First-principles data

Calculations on Ti2Au3In3 (space group Amm2) (on the lattice of Hf2Au3In3) with DFT-PBEsol yield a DOS near EF (about ±0.2 eV) of 0.690 states/eV per atom.

In the lab, MgAu (Pm-3m) shows a melting point of 1423 K. With DFT (r2SCAN), we obtain for B2 MgAu (space group Pm-3m) a DOS near EF (about ±0.2 eV) of 0.258 states/eV per atom, a Fermi-surface average of vF of 13.66 10⁵ m/s and a melting temperature Tm of 1319 K.